Calculated properties

crystal	symmetry	method	volume [Å³/atom]	lab value
In2PO5	P-1	DFT-r2SCAN	12.6	volume 12.28 Å³/atom (diffraction)